{"formula": "PtCu", "sg": "#156", "xc": "DFT (r2SCAN)", "electronic density of states near the Fermi level (within about 0.2 eV) [states/eV per atom]": 0.493}
{"formula": "SrCaPBr", "sg": "#123", "xc": "PET-MAD-S 1.6 (machine-learned potential)", "cell volume per atom [A^3/atom]": 28.5}
{"formula": "rhombohedral perovskite LaGaO₃", "case": "initial space group R3c", "xc": "hybrid DFT (HSE06)", "calculated minimum vertical band gap [eV]": 5.220, "experiment": "LaGaO3 (orthorhombic perovskite, Pnma): band gap 4.4 eV"}
{"formula": "MgZn₄S₃Se₂", "sg": "#160", "case": "(0001) biaxial strain, ε∥ = -2.4%, ε⊥ = 0", "xc": "DFT (PBEsol)", "CBM effective mass [mₑ]": 0.16}
{"formula": "rutile TiO₂", "xc": "GLLB-SC", "calculated minimum vertical band gap [eV]": 3.874, "experiment": "smallest direct gap 3.2 eV (rutile)"}
{"formula": "2H-WSe₂", "xc": "PBE+D3(BJ)", "a [angstrom]": 3.279, "lattice parameter c [angstrom]": 12.79, "crystallographic density Dx [g cm⁻³]": 9.532, "mean nearest-neighbour (NN) spacing [angstrom]": 2.534, "distance from selenium to the closest atom in its first coordination shell [angstrom]": 2.534, "longest Se–neighbour distance in the first coordination sphere [angstrom]": 2.534, "experiment": "a = 3.282, c = 12.96 Å (diffraction), density 9 g/cm³ (hexagonal)"}
{"formula": "SnSi₂O₆", "sg": "#21", "case": "under uniaxial strain of +1% in the [010] direction", "xc": "DFT (PBE)", "cell volume per atom [A^3/atom]": 16.5}
{"formula": "Sr₂SnTiO₆", "sg": "#87", "case": "-1.5% equibiaxial strain in (100)", "xc": "PBE0", "calculated bandgap [eV]": 5.58}
{"formula": "MgAl₂O₄ spinel", "xc": "DFT (r2SCAN)", "calculated minimum vertical band gap [eV]": 6.165}
{"formula": "In5P2AsBi2", "sg": "Cm", "xc": "DFT (PBEsol)", "formation energy per atom [eV/atom]": -0.05}
{"formula": "ScGaO₃", "sg": "#8", "case": "in the unit cell of InGaO₃", "xc": "DFT (r2SCAN)", "remark": "without LO-TO splitting", "highest Γ-point phonon frequency [cm⁻¹]": 723}
{"formula": "WMoIrCoCu₄", "sg": "#38", "case": "+0.5% equibiaxial strain in (001)", "xc": "DFT (r2SCAN)", "longest Mo–neighbour distance in the first coordination sphere [angstrom]": 2.734, "out-of-plane strain ε⊥ for the (001) orientation [%]": -0.603}